According to mTASK, Ga₄Te₂SeS (Pm, #6) has a computed Eg (direct) of 1.523 eV. At the DFT-HSE06 level, PbCd3SeTe3 (Pmm2) (+1% biaxial strain in the (001) plane, other dimensions held) shows a computed Eg (direct) of 2.179 eV, a strain energy per atom of 1.370 meV per atom and an average in-plane stress (tensile positive) of 0.744 GPa. At the DFT-PBEsol level, V₂LiNaSe₃S (C2/m, #12) ((001) biaxial strain, ε = +1.5%) shows a computed Eg (direct) of 0.571 eV. At the DFT-PBEsol level, AgRbSiCl₆ (P312, #149) (under 4 GPa pressure) shows a computed Eg (direct) of 2.656 eV. According to DFT-HSE06, cotunnite-type calcium hydride has a computed Eg (direct) of 4.912 eV. At the DD-PBE0 level, CdClI (C2/m, #12) shows a computed Eg (direct) of 4.176 eV. According to DFT-PBEsol, stannite-type CdCu₂SiTe₄ (+2.4% biaxial strain in (110), no Poisson relaxation) has a computed Eg (direct) of 0.158 eV. At the evGW@r2SCAN level, Cs2LiInCl6 (Fm-3m) (on the lattice of Cs2LiFeCl6) shows a computed Eg (direct) of 6.327 eV. At the PBE0 level, Y4HfTi3O14 (R-3m) shows a computed Eg (direct) of 5.329 eV. According to DFT-HSE06, Lu2SSe2 (Immm) (+2% uniaxial strain along [001], other dimensions held) has a computed Eg (direct) of 2.316 eV. At the MGGAC level, PtSnTi₂S₈ (P2/m, #10) ((001) biaxial strain, ε = +1%) shows a computed Eg (direct) of 0.839 eV. According to PBE0-1/3, In5AlP6 (Pm) (+2.25% biaxial strain in the (010) plane, other dimensions held) has a computed Eg (direct) of 2.490 eV. At the r2SCAN+D3(BJ) level, PNO₂F₆ (C2/m, #12) (under 0.5 GPa pressure) shows a computed Eg (direct) of 4.037 eV. At the rev-vdW-DF2 level, TaCdZnN₃ (Cm, #8) shows a computed Eg (direct) of 1.832 eV. According to B3PW91, NaSbSeTe (R3m, #160) has a computed Eg (direct) of 2.129 eV. According to HISS, CH5NS2 (Pc) (at 4 GPa) has a computed Eg (direct) of 2.695 eV. When unstrained InSe (P63/mmc) is measured, the band gap is 1.34 eV (12 K, photoluminescence). At the r2SCAN+D3(BJ) level, beta-indium monoselenide ((0001) biaxial strain, ε = -2%) shows a computed Eg (direct) of 1.255 eV. According to HSEsol, CdCuLuAs₂ (P3m1, #156) has a computed Eg (direct) of 1.000 eV. According to PBE0-1/3, GaAu₂AsSe₄ (I4̄, #82) (in the Ag₂GaAsSe₄ lattice) has a computed Eg (direct) of 2.368 eV and a median energy of optical excitations of 4.292 eV. Experimentally, GaP0.5As0.5 (alloy, F-43m) has a smallest direct gap of 2.04 eV (polycrystal, 1e+17 carriers per cm³, 300 K, electroreflectance). According to GW (G₀W₀@PBE), Ga2PAs (P-4m2) has a computed Eg (direct) of 1.824 eV. According to SCAN, Hf₂GaRbO₆ (P4/mmm, #123) (under 10 GPa pressure) has a computed Eg (direct) of 2.160 eV. According to DFT-HSE06, Li2MgGe (F-43m) (on the lattice of Li2MgSi) has a computed Eg (direct) of 2.123 eV. According to HSE06+D3(BJ), C₁₂H₁₄Cl₂P₂O₈ (P1̄, #2) has a computed Eg (direct) of 4.258 eV. According to DD-RSH-CAM, SnHfBa₃O₇ (I4mm, #107) has a computed Eg (direct) of 5.967 eV.